Computed values

Q: What does GGA-PBE give for double perovskite Cs2NaVCl6?
A: The largest atomic moment is 1.71 μB, the magnetisation is 0.08 T and the lead of parallel spins over the best other order is 2 meV per magnetic atom.

Task: estimate the r²SCAN result for MgSn2F6 (Fdd2).
Answer: calculated least direct gap 4.52 eV

In experiments on Pt (Fm-3m), the density is 21.45 g/cm³ (pure) and the cohesive energy is 565 kJ/mol (enthalpy of atomization).
Q: What does r²SCAN give for fcc platinum (spin polarisation off)?
A: The density is 21.19 g/cm³ and the cohesive energy is 5.68 eV/atom.

Task: estimate the r2SCANh result for La2AlO3N (Cmcm) (spin polarisation off).
Answer: calculated band gap 1.85 eV

Task: estimate the GGA-PBE result for delafossite CuGaO2 (R-3m).
Answer: net magnetic moment 0.00 μB per atom

Q: What does r2SCAN with spin-orbit coupling give for RaBiO2I (Cmcm)?
A: The spin splitting at the valence edge in r2SCAN is 0.000 meV, the Rashba coefficient of the valence edge in r2SCAN is 0.00 eV Å, the spin splitting at the conduction edge in r2SCAN is 0.000 meV, the Rashba coefficient of the conduction edge in r2SCAN is 0.00 eV Å and the valley splitting of the valence edge in r2SCAN is 0.000 meV.

Experimentally, UPtSi (alloy, Imma) has an ordered moment of 1.3 μB (for U, 1.5 K, neutron powder diffraction).
Q: What does r²SCAN give for UPtSi (Cmcm)?
A: The largest atomic moment is 2.25 μB, the magnetisation is 0.00 T, the size of the spin polarisation at Fermi level is 0.0 % and the lead of parallel spins over the best other order is -14 meV per magnetic atom.

Q: What does r²SCAN give for LiMo2N3 (P63/mmc)?
A: The density is 6.96 g/cm³, the cohesive energy is 5.30 eV/atom and the states at Fermi level is 0.21 per eV per atom.

Task: estimate the r2SCAN+rVV10 result for Mn2Zn4As2Te3 (I-4m2).
Answer: formation energy -0.43 eV per atom

Q: What does GGA-PBE give for Sr3Si5 (P-62m)?
A: The density is 3.28 g/cm³, the energy above competing phases is 13 meV/atom, the cohesive energy is 3.83 eV/atom and the states at Fermi level is 0.409 per eV per atom.

Task: estimate the r2SCAN+U result for FeF4 (Fdd2).
Answer: largest altermagnetic splitting 0.33 eV, mean altermagnetic splitting 0.045 eV and lead of the best altermagnetic order over the best other 4.1 meV per magnetic atom

Q: What does GGA-PBE give for YAuAl3 (I4mm)?
A: The volume is 19.7 Å³ per atom.